Simulation summary

With HSE06, we obtain for Ba3Nb2TiO9 [P-3m1] a calculated band gap of 0.00 eV.

With r2SCAN, we obtain for FeCo4Ga3 [R-3m] (-2% biaxial strain in the (0001) plane) a net magnetic moment of 0.74 μB/atom.

Calculations on ordered HfTe0.25Se0.75 [C2, no. 5] with r2SCAN yield a volume of 20.3 Å³/atom.

Calculations on NbAg4 [I4/m] with PBEsol+DMFT yield a largest lasting moment of a d shell in the paramagnet of 0.884 μB, a largest instantaneous moment of a d shell of 2.035 μB and a mass enhancement of the quasiparticles of 1.545.

With LAK, we obtain for KBaAs [F-43m, no. 216] (remark: doubtful) a hole mass (harmonic mean over directions) of 1.320 m_e.

Calculations on Cu6Si2O7 [P2/c, no. 13] with HSE06 yield a calculated smallest direct gap of 1.883 eV.

With vdW-DF-C09, we obtain for paramontroseite vanadium dioxide a density of states within about 0.4 eV of the Fermi level of 0.517 states/eV per atom, a spin polarisation near the Fermi level of 88.40 % and a largest spin moment on one atom of 0.991 μB.

Calculations on WS2 [P-6m2] with LDA+SOC yield a volume of 19.2 Å³/atom. When WS2 (R3m) is measured, the volume is 17.74 Å³/atom (diffraction).

With MACE-MPA-0 (machine-learned potential), we obtain for TaWMo2C4 [P3m1] (-1% biaxial strain in the (0001) plane) an energy relative to the unstrained cell of 4.569 meV/atom and a mean in-plane stress, positive in tension of -7.050 GPa.

With vdW-DF2, we obtain for In3BN2P2 [P3m1, no. 156] a volume of 18.7 Å³/atom.

Calculations on Zr2NiGeSi [C2/m, no. 12] with HISS yield a calculated band gap of 0.00 eV.

With LDA, we obtain for indium arsenide [P6_3/mmc, no. 194] a density of states within about 0.2 eV of the Fermi level of 0.374 states/eV per atom and a mean Fermi velocity of 7.949 10⁵ m/s.

Calculations on TaW3SSe7 [P3m1, no. 156] with HSE06+D3(BJ) (remark: doubtful: it includes the strain energy of another functional's geometry) yield a formation energy of -0.71 eV/atom.

With r2SCAN, we obtain for Zr3Fe2Rh [P4/mmm, no. 123] a net magnetic moment of 0.26 μB/atom.

Calculations on CoC4N2H4Br2 [Cmmm, no. 65] with r2SCAN yield a net magnetic moment of 0.23 μB/atom.

Calculations on C8H6Se2 [P2_1/c, no. 14] (external pressure of 3 GPa) with GLLB-SC (remark: doubtful) yield a mean electron effective mass of 1.67 m_e.

Calculations on TiRuPt2Si5 [P3m1] with LAK yield a density of states within about 0.2 eV of the Fermi level of 0.322 states/eV per atom.

Calculations on AlSBr [P2_1/m, no. 11] (at the lattice parameters of AlSCl) with r²SCAN+D3(BJ) yield a bulk modulus of 29 GPa.

Calculations on montroydite (mercury(II) oxide) [Pnma, no. 62] with r²SCAN+D3(BJ) yield a mean electron effective mass of 1.17 m_e.

Calculations on ZnHgSSe [P3m1] (-3% biaxial strain in the (10-10) plane) with r2SCAN yield a volume of 23.6 Å³/atom.

With OFR2, we obtain for Ir3Pt2Ni [C2/m] a density of states within about 0.2 eV of the Fermi level of 1.362 states/eV per atom.

Calculations on NaAgBaFeV2O8 [P3m1, no. 156] ((0001) plane strained biaxially by +2%, remaining dimensions unchanged) with HSE06 yield a mean distance to the nearest neighbour of 1.892 Å.

With PBEsol, we obtain for Nb3Ru [Cmcm, no. 63] a volume of 16.3 Å³/atom.

Calculations on Pt3PdCo4 [P4mm, no. 99] (ferromagnetic order) with PBEsol yield a density of states within about 0.2 eV of the Fermi level of 0.981 states/eV per atom, a spin polarisation near the Fermi level of -56.56 % and a largest spin moment on one atom of 1.879 μB.

Calculations on AlTi2NbN4 [R3m, no. 160] (at the lattice parameters of CrTi2NbN4) with TPSS yield a density of states within about 0.2 eV of the Fermi level of 0.315 states/eV per atom.

With SevenNet-l3i5 (machine-learned potential), we obtain for CuZnO2 [I4_1/amd, no. 141] a shear modulus (Hill average) of 39.52 GPa, a Young's modulus (Hill average) of 110.1 GPa, an elastic constant C11 of 221.3 GPa, an elastic constant C12 of 146.5 GPa, an elastic constant C13 of 163.4 GPa and an elastic constant C33 of 173.0 GPa.

With TASK, we obtain for RbZn2I5 [C2, no. 5] a calculated smallest direct gap of 4.763 eV.

With HSE12, we obtain for In4GaB2P7 [Imm2, no. 44] (+1% (010) biaxial strain) an onset of strong absorption (10 per μm) of 2.908 eV, a reflectance at 589 nm of 29.72 %, a refractive index at 589 nm of 3.395, an extinction coefficient at 589 nm of 0.079, a refractive index at 193 nm of 2.144 and an extinction coefficient at 193 nm of 3.037.

With MACE-MPA-0 (machine-learned potential), we obtain for ZrCo5NiGe6 [Cmm2, no. 35] a lowest optical phonon at the zone centre (negative if imaginary) of -46.43 cm⁻¹.

With SevenNet-0 (machine-learned potential), we obtain for Sr2CrF6 [Cmce, no. 64] a bulk modulus of 54 GPa.

Calculations on CrNiCo4Al2 [R-3m] with PBEsol+DMFT yield a largest lasting moment of a d shell in the paramagnet of 1.982 μB, a largest instantaneous moment of a d shell of 2.686 μB and a mass enhancement of the quasiparticles of 2.641.

With optPBE-vdW, we obtain for Fe6CoRh [P-4m2, no. 115] (remark: doubtful) a net magnetic moment of 2.17 μB/atom.